DFT results

| Compound | Symmetry | Case | Functional | Result | expt. |
|---|---|---|---|---|---|
| AgNbO₃ | Pbcm | - | r2SCAN+rVV10 | E_f -2.12 eV per atom | - |
| LaAu₂Ge₂ | I4/mmm | - | DFT-PBEsol | E_f -0.65 eV per atom | - |
| B2 ScCu | Pm-3m | - | DFT-PBE | atomic volume 17.3 A^3/atom | volume = 17.26 Å³/atom (diffraction) |
| Cu3PS4 | Pmn21 | - | PBE+D3 | calculated smallest direct gap 1.13 eV | - |
| θ-CuAl₂ | I4/mcm | - | PBE+D3 | second-order elastic constant C33 200 GPa; second-order elastic constant C44 30.9 GPa; second-order elastic constant C66 48.9 GPa | - |
| Ba₅(BO₃)₃F | Pnma | on the r2SCAN structure | HISS | calculated band gap Eg 6.48 eV | optical gap = 5.3 eV (orthorhombic, Sr5(BO3)3F type, single crystal, 300 K, optical absorption) |
| ferrite (Fe) | - | - | rev-vdW-DF2 | unit cell dimension a 2.810 Å | a = 2.87 Å (298 K) |
| Be₃Al₂Si₆O₁₈ beryl | - | - | r2SCAN0 | E_f -3.15 eV per atom | formation enthalpy = -9007 kJ/mol (beryl, 298 K) |